1. rutile-type silica: PBEsol (remark: without LO-TO splitting) highest Γ-point phonon frequency 926 1/cm; vs experiment: highest zone-centre phonon 966.2 cm⁻¹ (Raman)
2. Ru3Al2Ti [P4/mmm, #123]: PET-OMAD-S (machine-learned potential) (remark: without LO-TO splitting) highest Γ-point phonon frequency 344 1/cm
3. AlInMgO4 [R3m, #160]: PET-OMat-S (machine-learned potential) (remark: without LO-TO splitting) highest Γ-point phonon frequency 686 1/cm
4. rock-salt barium sulfide, (001)-plane biaxial strain: +2.4%, cell clamped out of plane: PBE+D3(BJ) (remark: without LO-TO splitting) highest Γ-point phonon frequency 157 1/cm; vs experiment: unstrained BaS (Fm-3m): highest zone-centre phonon 150 cm⁻¹ (infrared reflection TO mode)
5. B3 zinc oxide: PBEsol (remark: without LO-TO splitting) highest Γ-point phonon frequency 384 1/cm; vs experiment: ZnO (P63mc): highest zone-centre phonon 552 cm⁻¹ (the silent B1 mode, at 10 K, by inelastic neutron scattering, on a single crystal)
6. CaF2-type platinum dialuminide, under 4.5 GPa pressure: PBEsol (remark: without LO-TO splitting) highest Γ-point phonon frequency 315 1/cm
7. rock-salt sodium fluoride [Fm-3m, #225], under 3 GPa pressure: PBEsol (remark: without LO-TO splitting) highest Γ-point phonon frequency 278 1/cm; vs experiment: NaF (Fm-3m) at ambient pressure: highest zone-centre phonon 250.5 cm⁻¹
8. w-boron nitride: PBEsol (remark: without LO-TO splitting) highest Γ-point phonon frequency 1117 1/cm; vs experiment: BN (hexagonal, AA' stacking, P63/mmc): highest zone-centre phonon 1366 cm⁻¹ (Raman spectroscopy)
9. WRuN [P4/nmm, #129]: PBEsol (remark: without LO-TO splitting) highest Γ-point phonon frequency 639 1/cm
10. MgGeN2 [R-3m]: PBEsol (remark: without LO-TO splitting) highest Γ-point phonon frequency 670 1/cm
11. Ir2AgTi [P4/mmm, #123], same cell size and shape as TiAgAl2: PBEsol (remark: without LO-TO splitting) highest Γ-point phonon frequency 190 1/cm
12. Mo3Nb [Cmmm, #65]: PBEsol (remark: without LO-TO splitting) highest Γ-point phonon frequency 262 1/cm
13. MoW2Ta [Pmmm, #47]: PET-OMAD-S (machine-learned potential) (remark: without LO-TO splitting) highest Γ-point phonon frequency 248 1/cm
14. Zn2CuO3 [I4/mmm, #139]: SevenNet-l3i5 (machine-learned potential) (remark: without LO-TO splitting) highest Γ-point phonon frequency 396 1/cm
15. W2TaCN2 [P-6m2, #187]: PBEsol (remark: without LO-TO splitting) highest Γ-point phonon frequency 701 1/cm
16. zinc-blende ZnS [F-43m]: PBEsol (remark: without LO-TO splitting) highest Γ-point phonon frequency 280 1/cm; vs experiment: highest zone-centre phonon 278 cm⁻¹ (at 16 K, by Raman scattering)
17. Al3Cu2Ni [P4/mmm, #123]: PBEsol (remark: without LO-TO splitting) highest Γ-point phonon frequency 370 1/cm
18. B2PSb [R3m], +3% biaxial strain in the (0001) plane, other dimensions held: MACE-MPA-0+D3(BJ) (machine-learned potential) (remark: without LO-TO splitting) highest Γ-point phonon frequency 546 1/cm
19. FeSi-type rhenium monosilicide: LDA (remark: without LO-TO splitting) highest Γ-point phonon frequency 454 1/cm
20. Mo3TaN4 [P-6m2, #187]: r2SCAN (remark: without LO-TO splitting) highest Γ-point phonon frequency 628 1/cm
21. ScInN2 [R3m, #160]: PET-OMat-S (machine-learned potential) (remark: without LO-TO splitting) highest Γ-point phonon frequency 565 1/cm
22. B1 magnesium selenide: PBEsol (remark: without LO-TO splitting) highest Γ-point phonon frequency 191 1/cm
23. Zn3V [Pm-3m, #221], under 4 GPa pressure: PET-OMAD-S (machine-learned potential) (remark: without LO-TO splitting) highest Γ-point phonon frequency 289 1/cm
24. ZnMgTe2 [P3m1, #156]: PET-OMAD-S (machine-learned potential) (remark: without LO-TO splitting) highest Γ-point phonon frequency 261 1/cm